DFT results

When Ba2ZnTeO6 (12-layer polytype, R-3m) is measured, the band gap is 3.52 eV (powder, UV-visible absorption).
Q: What does HISS give for Ba₂ZnTeO₆ (Fm3̄m)?
A: The calculated band gap Eg is 3.63 eV.

Task: estimate the PET-OMat-S (machine-learned potential) result for NbRh₂Al₃ intermetallic (P4/mmm) (-1% biaxial strain in the (001) plane).
Answer: strain-induced change in total energy 2.246 meV atom⁻¹ and ⟨σ∥⟩ (tension positive) -2.470 GPa